| formula | symmetry | method | computed band gap [eV] | observed |
|---|---|---|---|---|
| TlAgMg₂₃Cd₇O₃₂ | Cm, #8 | r2SCANh | 2.1 | - |
| barium scandium oxide Ba₃Sc₄O₉ | R-3, #148 | HSE06 | 5.2 | - |
| half-Heusler ScPtSb | - | HSE06 | 0.9 | - |
| Cu₂CdGe₃S₈ | P-4, #81 | r²SCAN | 1.4 | - |
| intermetallic MnAuBi₄ | P2₁/c, #14 | r²SCAN | 0.0 | - |
| cesium hafnium nitride CsHf₄N₅ | R-3m, #166 | HSE06 | 0.0 | - |
| K₄Ga₂O₃(O₂)₂ | C2, #5 | HSE06 | 4.1 | - |
| intermetallic FeIr₄Ga₃ | R3, #146 | r²SCAN | 0.0 | - |
| beryllium gallium oxide BeGa₂O₄ | Fd-3m, #227 | DD-RSH-CAM with spin-orbit coupling | 7.5 | - |
| ordered ThTe₁.₅Se₁.₅ | Pm, #6 | HSE06 | 1.1 | - |
| Mg15AlTe16 | C2/m | HSE06 | 3.0 | - |
| bismuth indium selenide BiInSe₃ | R3m, #160 | HSE06 | 1.5 | BiInSe3 (alloy, R-3m): band gap 0.85 eV (film, optical) |